DFT results

crystal, space group, case, theory, remark, result, expt.
Ag2Mg2Ca, "I4/mmm, #139", -, PBEsol, -, DOS within ~0.2 eV of EF 0.494 states/eV per atom; G_VRH 13.14 GPa; polycrystalline Young's modulus (Hill) 36.16 GPa; second-order elastic constant C11 51.48 GPa; second-order elastic constant C12 46.04 GPa; second-order elastic constant C13 41.06 GPa, -
Hf3ZrC4, Pmmm, -, LDA, -, formation energy per atom -1.00 eV atom⁻¹, -
La3Ag5MgCa3, "Imm2, #44", -, PET-OMAD-S (machine-learned potential), -, "G_VRH 17.87 GPa; polycrystalline Young's modulus (Hill) 47.27 GPa; Γ-point frequency of the computational cell's topmost phonon branch 207.5 cm^-1; E_mix (ref. CaMg2La and CaAg2La, both Fm-3m) 4.519 meV/atom; Hill-averaged Poisson ratio 0.322; longitudinal sound speed in the polycrystalline material 3.436 km s⁻¹", -
OsIr3, Cmmm, -, HSE06, -, formation energy per atom 0.03 eV atom⁻¹, -
AgAu3Zr2, "P4mm, #99", -, PBEsol, without LO-TO splitting, ω_max(Γ) 205 cm^-1, -
SnGa3CN3, "Pm, #6", -, r2SCAN, doubtful, average high-frequency dielectric constant 6.514, -
GaIn5As3PSb2, "P1, #1", "biaxial ε∥ = -1.2%, (010) plane", PET-MAD-S 1.6 (machine-learned potential), without LO-TO splitting, ω_max(Γ) 306 cm^-1, -
SnZr, "Cmcm, #63", -, HSE06, -, lowest ω_opt(Γ) (< 0 if imaginary) 64.23 cm^-1, -
Ga2In3P4As, "Imm2, #44", "biaxial ε∥ = -1.5%, (001) plane", DD-r2SCANH, -, calculated band gap 1.49 eV, -
Be2CdPbSe4, I-4, -, r2SCAN+rVV10+SOC, -, calculated band gap 0.93 eV, -
Ni2Co2Ru, "R-3m, #166", "+1.6% (0001) biaxial strain, out-of-plane dimension fixed", HISS, doubtful, "strain energy per atom 6.524 meV/atom; average in-plane normal stress (+ tensile, − compressive) 4.776 GPa", -
Sc2Te3, P21/m, -, PBEsol, -, volume 28.8 Å^3/atom, "Sc2Te3 (Fddd): volume = 29.41 Å³/atom (298 K, diffraction)"
CaGeAs2, "I-42d, #122", -, HSE06, -, formation energy per atom -0.57 eV atom⁻¹, -
NbTiCN, "R-3m, #166", -, AM05, -, calculated band gap 0.00 eV, -
AlZn3Mg2, "R-3m, #166", "+1.6% (0001) biaxial strain, out-of-plane dimension fixed", AM05, -, DOS within ~0.2 eV of EF 0.331 states/eV per atom, -
Ti3AuN, P63/mmc, -, SCAN+rVV10, -, volume 13.7 Å^3/atom, -